DFT results

| Crystal | Space group | Case | Theory | Remark | Result | lab value |
|---|---|---|---|---|---|---|
| CsCl-type CoSi | Pm-3m | +3.6% biaxial strain in the (111) plane | DFT (PBEsol) | - | frequency of the lowest Γ-point optical mode (negative values denote imaginary frequencies) 195.7 1/cm | - |
| β-Sn3N4 | - | - | DFT-LDA | - | harmonic average of the effective mass of holes over crystal directions 3.504 m₀ | - |
| FeNaO2 | C2/m, monoclinic | (100) in-plane biaxial strain of +0.5% | DFT (PBE) | - | net magnetization 0.0 Bohr magnetons per atom | unstrained FeNaO2 (R-3m): saturation moment per atom = 1.25 μB (in a saturating field, pulsed-field magnetization to 25 T) |
| ordered InSe0.5S0.5 | P-6m2, hexagonal | - | PET-OMat-S+D3(BJ) (machine-learned potential) | - | E_f -0.5 eV/atom | - |
| Fe3Lu4B6 | C2/m, monoclinic | - | DFT (PBE) | - | atomic volume 13 A^3/atom | - |
| SiS2 | P21/c, monoclinic | (100) in-plane biaxial strain of +1% | PBE+D3(BJ) | - | atomic volume 23 A^3/atom | unstrained SiS2 (I-42d): volume = 21.34 Å³/atom (diffraction) |
| OsMo3 | Pm-3n, cubic | constrained to the Nb3Os lattice | TPSS | - | calculated band gap 0.0 eV | unstrained OsMo3 (A15, Pm-3n): band gap = 0 eV (a metal, no gap) |
| Cu3CdO4 | Pm, monoclinic | - | DFT (PBEsol) | - | crystallographic density Dx 6.418 g/cm3; mean nearest-neighbor separation 1.941 Å; a-axis lattice constant 5.192 Å; b-axis lattice constant 3.319 Å; lattice constant c 5.564 Å; angle β between the conventional lattice vectors a and c 97.86 degrees | - |
| MgH4As2O8 | P-1 | - | DFT (PBEsol) | doubtful | harmonic average of the effective mass of holes over crystal directions 4.022 m₀ | - |
| LaSO | Cmce, orthorhombic | (001) in-plane biaxial strain of -1.5% | r2SCAN meta-GGA | - | atomic volume 19 A^3/atom | unstrained LaSO (Cmce): volume = 19.43 Å³/atom (diffraction) |
| Ni6FeMn | P4/mmm, tetragonal | - | optB86b-vdW | doubtful: it includes the strain energy of another functional's geometry | E_f -0.1 eV/atom | - |
| zinc-blende AlAs | - | (001) in-plane biaxial strain of +0.75% | DFT (PBE) | - | calculated lowest direct bandgap 1.657 eV | unstrained AlAs (F-43m): smallest direct gap = 2.9 eV (300 K) |
| VBaSe3 | P63/mmc, hexagonal | without spin polarization | optB88-vdW | - | density of states within about 0.2 eV of the Fermi energy 1.070 states/eV per atom | - |
| VGaCsO4 | Imm2, orthorhombic | - | PBE+U | - | a-axis lattice constant 5.768 Å; b-axis lattice constant 9.281 Å; lattice constant c 10.43 Å | - |
| ordered Ga0.5Al0.5N | R3m, rhombohedral | - | GW (G0W0@PBE) | - | calculated lowest direct bandgap 4.089 eV | - |
| CuNi | C2/m, monoclinic | shear strain of +2.4% between the [001] and [010] directions | DFT (PBE) | - | density of states within about 0.2 eV of the Fermi energy 1.078 states/eV per atom; average Fermi velocity 2.368 10⁵ m/s; spin polarisation in the vicinity of the Fermi level -39.77 %; highest spin moment of any atom 0.195 μB; ΔE vs. the undeformed cell 1.568 meV/atom; tangential stress 1.841 GPa | - |
| GaPtMn | P63/mmc, hexagonal | - | TPSS | - | calculated band gap 0.0 eV | - |
| AuO2 | Cmcm, orthorhombic | ε_biax = +3% in the (001) plane, all other strains zero | PBE+D3(BJ) | - | density of states within about 0.2 eV of the Fermi energy 0.800 states/eV per atom; ΔE vs. the undeformed cell 13.85 meV/atom; avg. in-plane stress (+ = tension) 5.650 GPa | - |
| AlMn | Pm-3m, cubic | - | WC | - | highest spin moment of any atom 1.819 μB | AlMn (τ, P4/mmm): ordered moment = 1.94 μB (for Mn) |
| Hg2SSe | P3m1 | - | PET-MAD-S 1.6 (machine-learned potential) | - | incompressibility 50 GPa | - |
| In5ScN6 | Pmm2 | - | optB88-vdW | - | effective mass of electrons 0.09 m₀ | - |
| Pb3HfTi2O9 | Cmmm | - | optB88-vdW | doubtful | harmonic average of the effective mass of holes over crystal directions 0.482 m₀ | - |
| Pb4InTe5 | I4/mmm, tetragonal | -1% axial strain in the [100] direction | DFT (PBEsol) | - | ΔE vs. the undeformed cell 0.442 meV/atom; uniaxial normal stress (compression negative) -0.448 GPa | - |
| GeSi5 | C2/m | -0.5% uniaxial strain along [001] | DFT (PBEsol) | - | atomic volume 20 A^3/atom | - |